Task: estimate the DFT (PBEsol) result for orthorhombic PbTi3O8 in Cmmm.
Answer: lattice constant a 6.625 Å, lattice constant b 6.630 Å and lattice constant c 6.141 Å

Q: What does DFT (PBEsol) give for orthorhombic lanthanum orthoantimonate in Pbcn?
A: The lattice constant a is 5.406 Å, the lattice constant b is 12.95 Å and the lattice constant c is 5.137 Å.

Q: What does DFT (PBEsol) give for a film with its surfaces parallel to the (11-20) planes of ordered Ga0.5Al0.5N (thickness ≈ 8 Å)?
A: The lattice constant a is 5.096 Å, the lattice constant b is 5.449 Å, the mean distance to the nearest neighbour is 1.861 Å and the height between the outermost atoms is 6.412 Å.

Q: What does DFT (PBEsol) give for monoclinic ordered Mg0.2Zn0.8Se in Cm?
A: The lattice constant a is 6.951 Å, the lattice constant b is 4.022 Å, the lattice constant c is 16.62 Å, the density is 4.913 g/cm³, the mean distance to the nearest neighbour is 2.446 Å and the mean distance from Mg to its 4 nearest neighbours is 2.527 Å.

Task: estimate the DFT (PBE) result for alpha-gallium oxide in R-3c.
Answer: lattice constant a 5.066 Å, lattice constant c 13.64 Å, density 6.160 g/cm³, mean distance to the nearest neighbour 1.955 Å and shortest distance between two atoms 1.955 Å
Experiment gives it a = 4.983, c = 13.433 Å and a density of 6.4762 g/cm³ (α (corundum type), 297 K, X-ray density).

Q: What does r2SCAN meta-GGA give for hexagonal Ti7Nb3Si6 in P-62m?
A: The lattice constant a is 7.484 Å and the lattice constant c is 5.103 Å.

Task: estimate the DFT (PBE) result for GeSi5N8 in R-3m.
Answer: lattice constant a 5.575 Å and lattice constant c 13.72 Å

Q: What does PBE+D3(BJ) give for monoclinic MoReS4 in Cm?
A: The lattice constant a is 12.15 Å, the lattice constant b is 3.119 Å, the lattice constant c is 5.461 Å, the density is 6.662 g/cm³, the mean distance to the nearest neighbour is 2.386 Å and the β of the conventional cell is 98.72 °.

Task: estimate the DFT (PBEsol) result for a tungsten-on-titanium substitution (W_Ti) in trigonal Zr2TiN3 in P-3m1 (substitution level 1/4).
Answer: lattice constant a 3.156 Å, lattice constant c 7.655 Å, mean distance from the doped site to its 6 nearest neighbours 2.186 Å and change in volume per atom 0.125 %

Task: estimate the PBE+D3(BJ) result for AsP in C2.
Answer: lattice constant a 10.53 Å, lattice constant b 10.68 Å, lattice constant c 4.172 Å, density 4.495 g/cm³, mean distance to the nearest neighbour 2.313 Å and β of the conventional cell 90.41 °

Q: What does DFT (PBEsol) give for Pb2SSe in R-3m?
A: The lattice constant a is 4.240 Å, the lattice constant c is 20.77 Å, the density is 8.095 g/cm³, the mean distance to the nearest neighbour is 2.979 Å and the shortest distance between two atoms is 2.959 Å.

Task: estimate the r2SCAN meta-GGA result for N substituting for C (site 3 of 5) in MoSi4C5 in P3m1 (1 in 20).
Answer: lattice constant a 3.084 Å, lattice constant c 13.10 Å, mean distance from the doped site to its 4 nearest neighbours 1.982 Å and change in volume per atom -0.485 %